DFT results

compound	symmetry	system	functional	remark	maximum zone-center phonon frequency (no LO-TO splitting) [1/cm]	lab value
tetragonal NiCuIn₄	P4/mmm	-	GGA-PBEsol	without LO-TO splitting	196	-
cubic CrAu₃	Pm3̄m	-	rVV10	without LO-TO splitting	166	-
tetragonal Zr₂RuIn	P4/mmm	at 8 GPa	HSE06	without LO-TO splitting	228	-
rhombohedral CaCu₄P₂	R3̄m	-	MACE-MPA-0 (machine-learned potential)	without LO-TO splitting	270	-
tetragonal InAuSn	I4/mmm	-	HSE06	without LO-TO splitting	151	-
tetragonal YTiIr₂Al	I4̄m2	-	r²SCAN	without LO-TO splitting	357	-
Y4Si3GeO14	Pm	-	r²SCAN	without LO-TO splitting	1029	-
hexagonal chromium diarsenide	P6̄m2	-	r²SCAN	without LO-TO splitting	346	-
tetragonal CaAg₂GaGe	I4mm	-	MACE-MPA-0 (machine-learned potential)	without LO-TO splitting	196	-
trigonal NiCu₂	P3̄m1	+0.75% uniaxial strain along [11-20]	r²SCAN	without LO-TO splitting	262	-
TiPd2	I4/mmm	-	LDA	without LO-TO splitting	221	-
Na2TeO4	I4/mmm	-	GGA-PBEsol	without LO-TO splitting	742	-
trigonal CsK₂ScP₂O₈	P3̄m1	-1.2% uniaxial strain along [11-20]	r²SCAN	without LO-TO splitting	1160	-
orthorhombic Nb₂BC	Amm2	-	GGA-PBEsol	without LO-TO splitting	615	-
tetragonal CrNi₄	I4/m	on the lattice of MoNi4	PET-OMat-S (machine-learned potential)	without LO-TO splitting	240	-
rhombohedral Al₄P₂AsSb	R3m	-	PET-OMat-S (machine-learned potential)	without LO-TO splitting	423	-
BePb2S3	Immm	-	GGA-PBEsol	without LO-TO splitting	332	-
cubic ordered Mg₀.₂₅Hg₀.₇₅O	P4̄3m	-	HSE06	without LO-TO splitting	497	-
trigonal tellurium	P3₁21	-	PBEsol+D3	doubtful: it relaxed to a cell whose proportions differ from the given one's by over 8%; without LO-TO splitting	128	highest zone-centre phonon = 142 cm⁻¹ (Raman)
zinc-blende gallium(III) arsenide	-	-	bond-order (force field)	without LO-TO splitting	305	highest zone-centre phonon = 268.2 cm⁻¹ (far-infrared ellipsometry)
monoclinic K₂HgPbO₄	P2/m	-	LDA	without LO-TO splitting	461	-
trigonal CsZnGaF₆	P312	on the lattice of CsZnAlF6	r²SCAN	without LO-TO splitting	530	-
Eu2FeH6	Fm-3m	-	GGA-PBEsol	without LO-TO splitting	1597	-
trigonal ordered HfS₁.₅Se₀.₅	P3̄m1	-	MACE-MPA-0+D3(BJ) (machine-learned potential)	without LO-TO splitting	326	-